{"compound": "barium lanthanum ruthenium oxide (Ba2LaRuO6)", "space_group": "P-1", "system": "P = 8 GPa", "method": "B3PW91", "remark": "not the ground state", "theoretical bandgap [eV]": 2.31}
{"compound": "Mg2Pd3Sb", "space_group": "P-3m1", "system": "-1.2% biaxial strain in the (0001) plane", "method": "PET-MAD-S 1.6 (machine-learned potential)", "remark": "without LO-TO splitting", "highest-frequency Γ mode without LO–TO splitting [cm⁻¹]": 262}
{"compound": "calcium manganese chromium selenide (CaMnCr4Se8)", "space_group": "F-43m", "method": "HISS", "mean atomic volume [Å3/atom]": 23.0}
{"compound": "gold indium telluride (AuInTe4)", "space_group": "C2/m", "method": "r2SCAN meta-GGA", "ΔHf [eV per atom]": -0.16}
{"compound": "intermetallic Ni6Ga4AlIn", "space_group": "I4/mmm", "method": "MACE-MPA-0 (machine-learned potential)", "remark": "without LO-TO splitting", "highest-frequency Γ mode without LO–TO splitting [cm⁻¹]": 262}
{"compound": "magnesium copper fluoride (MgCuF4)", "space_group": "P2_1/c", "method": "MS2", "remark": "doubtful: it includes the strain energy of another functional's geometry", "ΔHf [eV per atom]": -2.59}
{"compound": "intermetallic Mg2Pd2Sn", "space_group": "Immm", "method": "HISS", "density of states N(E) averaged over approximately EF ± 0.2 eV [states/eV per atom]": 0.298}
{"compound": "zirconium carbide (Zr3C2)", "space_group": "C2/m", "method": "DFT (PBEsol)", "density of states N(E) averaged over approximately EF ± 0.2 eV [states/eV per atom]": 0.394, "G_VRH [GPa]": 111.9, "VRH Young's modulus [GPa]": 274.1, "Poisson's ratio from the Hill-averaged bulk and shear moduli": 0.225, "polycrystalline P-wave velocity [km/s]": 6.986, "transverse sound velocity vt of the polycrystalline aggregate [km/s]": 4.161}
{"compound": "La4Y2O9", "space_group": "P3m1", "method": "HSE06 hybrid DFT", "theoretical minimum direct band gap [eV]": 5.422}
{"compound": "zinc hafnium oxide (ZnHfO3)", "space_group": "R3c", "method": "DFT (PBEsol)", "remark": "doubtful", "c [Å]": 14.30}
{"compound": "cesium potassium bromide (CsK2Br3)", "space_group": "Immm", "method": "DFT (PBEsol)", "mean atomic volume [Å3/atom]": 39.2}
{"compound": "PbO", "space_group": "Imm2", "system": "+1.6% biaxial strain in the (001) plane, other dimensions held", "experiment": "unstrained PbO (phase not stated): band gap = 2.8 eV", "method": "DFT (PBEsol)", "theoretical bandgap [eV]": 1.12}
{"compound": "hexagonal Mn3Ge", "space_group": "P63/mmc", "experiment": "Mn3Ge (D0_22, I4/mmm): saturation moment per atom = 0.23 μB (298 K, composition Mn3.4Ge)", "method": "r2SCAN meta-GGA", "net magnetic moment μ [μB per atom]": 2.60}
{"compound": "intermetallic Ta3In", "space_group": "P4/mmm", "system": "(100) biaxial strain, ε = +1.2%", "method": "r2SCAN meta-GGA", "mean atomic volume [Å3/atom]": 18.9}
{"compound": "intermetallic Rh2Cu3", "space_group": "R-3m", "method": "DFT (PBEsol)", "ΔHf [eV per atom]": 0.05}
{"compound": "magnesium cadmium zinc selenide (MgCdZn3Se5)", "space_group": "R3m", "method": "PET-MAD-S 1.6 (machine-learned potential)", "lowest ω_opt(Γ) (< 0 if imaginary) [cm⁻¹]": 28.38}
{"compound": "Ca2Li2AsP", "space_group": "P-4m2", "method": "r2SCAN meta-GGA", "average high-frequency dielectric constant": 5.752, "directionally averaged long-wavelength refractive index": 2.398, "birefringence Δn (ne − no)": 0.002}
{"compound": "lithium copper silicide (LiCu2Si)", "space_group": "Fm-3m", "experiment": "volume = 12.04 Å³/atom (diffraction)", "method": "r2SCAN-L", "mean atomic volume [Å3/atom]": 11.7}
{"compound": "intermetallic AgLaCuGa2", "space_group": "I-4m2", "method": "r2SCAN meta-GGA", "c-axis resistivity scaling figure of merit (ρ0λ) [10⁻¹⁶ Ω m²]": 9.277}
{"compound": "Be4Li2NaKSb2P2", "space_group": "Cm", "method": "DFT (PBEsol)", "theoretical bandgap [eV]": 0.00}
{"compound": "palladium silicide (PdSi)", "space_group": "Cmcm", "experiment": "PdSi (Pnma): formation enthalpy = -54 kJ/mol, or -0.28 eV/atom", "method": "r2SCAN-L", "ΔHf [eV per atom]": -0.24}
{"compound": "La2Pt2Zn", "space_group": "Immm", "method": "HSE06 hybrid DFT", "mean atomic volume [Å3/atom]": 22.9}
{"compound": "lanthanum strontium tin oxide (La2SrSnO6)", "space_group": "R-3", "method": "HSE06+BSE", "remark": "doubtful", "Eb (lowest direct exciton) [eV]": 0.837, "excitation energy of the lowest-lying bright excitonic state [eV]": 5.089, "n at 589 nm including e–h interaction": 2.046}
{"compound": "NaLiSn2F6", "space_group": "R3", "method": "r2SCAN meta-GGA", "remark": "doubtful", "bulk modulus B [GPa]": 23}